Relaxed structures from a DFT study of Ag on Al's site in Y3Al5O12 (Ia-3d)

They can include metastable forms and reference structures, such as a clean host or a free molecule. Learned potentials proposed many of the starting structures, and made any amorphous part.

A periodic cell (AgAl19O48Y12, charge +1, net moment 1 μB), relaxed in DD-RSH-CAM with forces of up to 0.19 eV/Å left:
80
Lattice="6.0052 6.0052 -6.0052 6.0052 6.0052 6.0052 6.0052 -6.0052 -6.0052" pbc="T T T"
O 11.659 0.722 -10.033
Al 10.488 -0.003 -8.936
O 13.248 2.438 -8.622
O 9.344 1.208 -8.389
Al 12.012 3.001 -7.506
O 8.416 3.369 -7.227
O 7.793 -0.369 -6.6
O 6.638 -4.163 -6.369
O 11.418 1.785 -6.387
O 12.605 4.209 -6.369
Al 8.999 -1.502 -6.013
Y 8.999 1.494 -6.017
Al 9.045 4.479 -6.034
Y 14.948 4.475 -6.029
O 6.596 1.793 -5.655
O 10.213 -0.368 -5.418
O 7.853 5.647 -5.378
O 13.806 6.363 -5.426
O 8.411 -2.64 -4.803
O 14.432 2.637 -4.806
O 9.606 3.362 -4.806
Y 6.021 -2.951 -4.468
Al 6.032 2.968 -4.485
Y 12.007 2.991 -4.519
O 12.384 0.612 -4.256
O 6.375 -0.587 -4.214
O 11.651 5.415 -4.226
O 8.64 1.212 -3.605
O 15.39 4.801 -3.591
O 9.374 7.206 -3.602
O 4.804 2.407 -3.366
O 7.221 3.601 -3.369
O 13.225 8.409 -3.385
Y 10.497 -0.035 -3.099
Y 4.518 0.006 -3.009
Al 7.511 0.004 -3.002
Al 9.012 3 -3.009
Al 10.515 5.996 -3.016
Y 13.507 5.994 -3.01
Y 7.527 6.035 -2.919
O 13.221 3.593 -2.652
O 4.8 -2.409 -2.633
O 10.803 2.399 -2.65
O 8.651 -1.206 -2.416
O 2.635 1.2 -2.427
O 9.385 4.788 -2.413
O 6.374 0.585 -1.793
O 5.641 5.389 -1.762
O 11.65 6.587 -1.804
Y 6.018 3.01 -1.5
Al 11.992 3.034 -1.533
Y 12.003 8.951 -1.55
O 8.419 2.639 -1.212
O 3.592 3.364 -1.213
O 9.613 8.641 -1.215
O 4.218 -0.362 -0.593
O 10.171 0.353 -0.641
O 7.811 6.369 -0.6
O 11.428 4.207 -0.363
Al 6.01 -0.002 -0.007
Y 3.076 1.525 0.011
Al 8.98 1.522 0.015
Y 9.026 4.506 -0.001
Al 6.01 6.003 -0.006
Al 12.015 6.003 -0.007
Al 9.026 7.502 -0.006
O 5.419 1.791 0.35
O 6.606 4.215 0.368
O 11.387 10.164 0.35
O 10.232 6.369 0.582
O 9.609 2.631 1.208
Al 6.013 3 1.487
O 8.681 4.793 2.371
O 4.777 3.562 2.604
Al 7.537 6.005 2.918
Al 3.007 3 2.996
Al 9.012 3 2.996
Al 9.013 9.006 2.996
O 6.365 5.278 4.014
Ag 6.01 6.003 5.998

A periodic cell (AgAl19O48Y12, net moment 2 μB), relaxed in DD-RSH-CAM with forces of up to 0.15 eV/Å left:
80
Lattice="6.0052 6.0052 -6.0052 6.0052 6.0052 6.0052 6.0052 -6.0052 -6.0052" pbc="T T T"
O 11.644 0.71 -10.069
Al 10.492 0.006 -8.946
O 13.234 2.43 -8.638
O 9.343 1.211 -8.384
Al 12.011 3 -7.512
O 8.433 3.38 -7.207
O 7.791 -0.382 -6.596
O 6.717 -4.061 -6.375
O 11.423 1.784 -6.39
O 12.601 4.206 -6.368
Al 9.006 -1.505 -6.008
Al 6.007 0 -6.007
Y 8.995 1.498 -6.011
Al 9.073 4.487 -6.002
Y 14.977 4.496 -6.027
O 6.62 1.767 -5.644
O 10.212 -0.361 -5.419
O 13.778 6.37 -5.394
O 7.949 5.637 -5.296
O 8.436 -2.631 -4.786
O 14.427 2.64 -4.797
O 9.633 3.339 -4.797
Y 6.026 -2.967 -4.493
Al 6.002 2.939 -4.488
Y 12.005 2.986 -4.515
O 6.368 -0.588 -4.208
O 12.375 0.614 -4.24
O 11.631 5.418 -4.222
O 8.646 1.211 -3.592
O 15.393 4.804 -3.581
O 9.381 7.227 -3.577
O 7.206 3.58 -3.381
O 13.221 8.421 -3.366
O 4.797 2.378 -3.338
Al 3.004 -3.002 -3.004
Y 4.509 0.005 -2.987
Al 7.512 0.001 -3.001
Y 10.499 -0.02 -3.042
Al 3.004 3.002 -3.005
Al 9.009 3.003 -3.004
Y 7.517 6.026 -2.968
Al 10.507 6.005 -3.007
Y 13.513 6.001 -3.022
O 13.22 3.627 -2.672
O 4.797 -2.415 -2.642
O 10.812 2.427 -2.628
O 8.638 -1.221 -2.431
O 2.626 1.201 -2.429
O 9.372 4.795 -2.417
O 6.388 0.589 -1.786
O 5.643 5.391 -1.769
O 11.652 6.593 -1.802
Y 6.012 3.019 -1.497
Al 12.017 3.066 -1.521
Y 11.992 8.973 -1.513
O 8.385 2.668 -1.211
O 3.591 3.365 -1.212
O 9.582 8.636 -1.223
O 10.069 0.369 -0.712
O 4.24 -0.363 -0.615
O 7.807 6.365 -0.59
O 11.399 4.238 -0.365
Ag 0.001 0 -0.001
Al 6.007 0 -0.002
Y 3.041 1.51 0.018
Al 8.945 1.519 -0.007
Y 9.025 4.508 0.004
Al 6.006 6.005 -0.002
Al 9.012 7.51 -0.001
O 5.418 1.8 0.36
O 6.595 4.222 0.38
O 11.301 10.067 0.367
O 10.227 6.387 0.587
O 9.585 2.626 1.199
Al 6.008 3.006 1.503
O 8.675 4.796 2.376
O 4.785 3.574 2.63
Al 7.525 5.999 2.937
Al 3.004 3.003 3.001
O 6.374 5.296 4.06

A periodic cell (AgAl19O48Y12, charge -1, net moment 1 μB), relaxed in DD-RSH-CAM with forces of up to 0.11 eV/Å left:
80
Lattice="6.0052 6.0052 -6.0052 6.0052 6.0052 6.0052 6.0052 -6.0052 -6.0052" pbc="T T T"
O 11.639 0.735 -10.04
Al 10.498 0.017 -8.941
O 13.235 2.426 -8.644
O 9.332 1.21 -8.378
Al 12.015 2.996 -7.524
O 8.461 3.394 -7.193
O 7.787 -0.393 -6.594
O 6.744 -4.04 -6.383
O 11.427 1.779 -6.404
O 12.601 4.2 -6.372
Al 9.005 -1.517 -6.012
Y 8.989 1.492 -6.011
Al 9.133 4.487 -5.973
Y 14.981 4.522 -6.05
O 6.627 1.766 -5.652
O 10.208 -0.364 -5.432
O 13.738 6.378 -5.349
O 8.143 5.631 -5.168
O 8.442 -2.647 -4.796
O 14.424 2.644 -4.793
O 9.676 3.298 -4.796
Y 6.028 -2.997 -4.507
Al 5.987 2.935 -4.5
Y 12.01 2.972 -4.51
O 6.362 -0.578 -4.211
O 12.368 0.625 -4.246
O 11.608 5.411 -4.228
O 8.641 1.215 -3.602
O 15.394 4.811 -3.572
O 9.402 7.256 -3.534
O 7.201 3.569 -3.398
O 13.217 8.432 -3.357
O 4.796 2.368 -3.337
Y 4.514 0.002 -2.987
Al 7.516 0 -3.009
Y 10.486 -0.018 -3.01
Al 9.008 3.003 -3.007
Y 7.528 6.023 -3.004
Al 10.5 6.005 -3.005
Y 13.504 6.002 -3.027
O 4.797 -2.427 -2.656
O 13.219 3.638 -2.678
O 10.813 2.438 -2.615
O 8.614 -1.252 -2.48
O 2.622 1.193 -2.441
O 9.374 4.79 -2.411
O 6.408 0.594 -1.785
O 5.646 5.38 -1.768
O 11.654 6.584 -1.803
Y 6.005 3.032 -1.504
Al 12.028 3.07 -1.514
Y 11.987 9.003 -1.505
O 8.339 2.709 -1.217
O 3.592 3.361 -1.221
O 9.573 8.651 -1.218
O 9.872 0.375 -0.845
O 4.278 -0.373 -0.664
O 7.807 6.368 -0.581
O 11.389 4.24 -0.361
Al 6.005 0 -0.004
Y 3.033 1.484 0.034
Al 8.882 1.518 -0.041
Y 9.027 4.514 -0.001
Al 6.005 6.005 -0.005
Al 12.011 6.005 -0.004
Al 9.01 7.521 -0.002
O 5.415 1.805 0.359
O 6.588 4.226 0.39
O 11.27 10.045 0.37
O 10.229 6.398 0.58
O 9.554 2.611 1.179
Al 6 3.009 1.509
O 8.683 4.795 2.364
O 4.781 3.578 2.631
Al 7.516 5.988 2.927
Al 3.002 3.002 2.998
Al 9.007 3.002 2.998
Al 9.008 9.008 2.998
O 6.375 5.27 4.026
Ag 6.005 6.005 6.001

A periodic cell (AgAl19O48Y12, charge -2), relaxed in DD-RSH-CAM:
80
Lattice="6.0052 6.0052 -6.0052 6.0052 6.0052 6.0052 6.0052 -6.0052 -6.0052" pbc="T T T"
O 11.63 0.852 -9.88
Al 10.497 0.036 -8.891
O 13.252 2.467 -8.637
O 9.306 1.211 -8.341
Al 12.014 3 -7.532
O 8.465 3.4 -7.19
O 7.782 -0.414 -6.594
O 6.855 -3.875 -6.388
O 11.426 1.776 -6.422
O 12.588 4.201 -6.37
Al 9.007 -1.524 -6.006
Al 6.007 0 -6.007
Y 8.981 1.49 -6.005
Al 9.128 4.492 -5.972
Y 15.026 4.513 -6.04
Ag 6.006 6.001 -6.002
O 6.667 1.738 -5.645
O 10.208 -0.363 -5.432
O 13.749 6.369 -5.347
O 8.138 5.624 -5.156
O 8.474 -2.63 -4.768
O 14.425 2.646 -4.788
O 9.677 3.3 -4.797
Y 6.037 -3.015 -4.511
Al 5.971 2.884 -4.493
Y 12.014 2.974 -4.52
O 12.374 0.66 -4.269
O 6.371 -0.574 -4.203
O 11.599 5.42 -4.231
O 8.653 1.219 -3.595
O 15.412 4.82 -3.548
O 9.382 7.246 -3.54
O 7.191 3.547 -3.402
O 13.23 8.419 -3.361
O 4.796 2.334 -3.301
Al 3.004 -3.002 -3.004
Y 4.517 -0.003 -2.976
Al 7.532 -0.001 -3.002
Y 10.517 -0.03 -2.991
Al 3.004 3.003 -3.004
Al 9.009 3.003 -3.005
Y 7.5 6.039 -3.017
Al 10.487 6.007 -3.008
Y 13.504 6.008 -3.033
O 13.221 3.67 -2.709
O 4.788 -2.413 -2.647
O 10.828 2.46 -2.609
O 8.637 -1.24 -2.469
O 2.607 1.185 -2.46
O 9.365 4.788 -2.414
O 6.421 0.586 -1.777
O 11.649 6.579 -1.806
O 5.644 5.345 -1.739
Y 6.005 3.031 -1.494
Al 12.047 3.12 -1.516
Y 11.98 9.022 -1.496
O 8.342 2.707 -1.212
O 3.593 3.359 -1.22
O 9.544 8.635 -1.242
O 9.881 0.383 -0.851
O 4.27 -0.362 -0.662
O 7.812 6.367 -0.577
O 11.353 4.268 -0.364
Al 6.007 0.001 -0.002
Y 2.99 1.492 0.029
Al 8.891 1.515 -0.037
Y 9.039 4.515 -0.002
Al 6.007 6.006 -0.002
Al 9.012 7.53 -0.003
O 5.432 1.805 0.36
O 6.593 4.23 0.411
O 11.16 9.877 0.38
O 10.236 6.419 0.584
O 9.552 2.606 1.183
Al 6.006 3.005 1.523
O 8.712 4.795 2.334
O 4.767 3.539 2.627
Al 7.52 5.97 2.884
Al 3.004 3.003 3.001
O 6.387 5.156 3.873

A periodic cell (AgAl19O48Y12, charge -1, net moment 1 μB), relaxed in DD-RSH-CAM with forces of up to 0.22 eV/Å left:
80
Lattice="6.0052 6.0052 -6.0052 6.0052 6.0052 6.0052 6.0052 -6.0052 -6.0052" pbc="T T T"
O 11.637 0.845 -9.868
Al 9.008 -2.998 -9.008
Al 10.489 0.038 -8.884
O 13.262 2.482 -8.61
O 9.303 1.217 -8.341
Al 12.01 3.01 -7.514
O 8.438 3.396 -7.203
O 7.785 -0.391 -6.587
O 6.74 -4.025 -6.379
O 11.416 1.785 -6.408
O 12.589 4.211 -6.359
Ag 6.006 -6.001 -6.005
Al 9.002 -1.511 -6
Al 6.005 0.003 -6.006
Al 12.01 0.004 -6.004
Y 8.978 1.502 -6.002
Al 9.074 4.497 -5.99
Y 15.01 4.504 -6.037
O 6.63 1.768 -5.648
O 10.205 -0.359 -5.416
O 13.777 6.365 -5.383
O 7.976 5.636 -5.266
O 8.433 -2.627 -4.779
O 14.436 2.656 -4.797
O 9.64 3.336 -4.796
Y 6.033 -2.997 -4.484
Al 5.992 2.937 -4.492
Y 12.005 2.987 -4.511
O 12.383 0.662 -4.275
O 6.368 -0.572 -4.203
O 11.617 5.426 -4.223
O 8.646 1.222 -3.591
O 15.402 4.825 -3.555
O 9.367 7.225 -3.567
O 7.198 3.576 -3.38
O 13.226 8.417 -3.371
O 4.796 2.377 -3.327
Al 3.002 -2.998 -3.003
Al 9.008 -2.998 -3.002
Y 4.517 0.009 -2.985
Al 7.52 0.006 -3.001
Y 10.519 -0.041 -3.033
Al 9.007 3.006 -3.003
Al 10.493 6.007 -3.004
Y 13.5 6.006 -3.018
Y 7.499 6.054 -2.972
O 13.22 3.638 -2.679
O 4.79 -2.404 -2.635
O 10.816 2.435 -2.624
O 2.615 1.188 -2.451
O 8.648 -1.211 -2.437
O 9.369 4.789 -2.414
O 6.399 0.587 -1.78
O 11.646 6.584 -1.802
O 5.634 5.353 -1.73
Y 6.01 3.026 -1.488
Al 12.024 3.076 -1.515
Y 11.986 9.01 -1.524
O 8.376 2.675 -1.209
O 3.58 3.359 -1.21
O 9.582 8.642 -1.224
O 10.041 0.379 -0.739
O 4.238 -0.352 -0.62
O 7.809 6.374 -0.59
O 11.384 4.244 -0.359
Al 6.005 0.004 0.001
Y 3.007 1.515 0.032
Al 8.941 1.516 -0.014
Y 9.034 4.511 -0.004
Al 9.015 7.523 -0.005
O 5.426 1.802 0.357
O 6.6 4.229 0.404
O 11.276 10.038 0.372
O 10.231 6.403 0.583
O 9.579 2.618 1.198
Al 6.005 3.005 1.51
O 8.716 4.797 2.337
O 4.753 3.532 2.607
Al 7.528 5.976 2.879
O 6.381 5.17 3.864
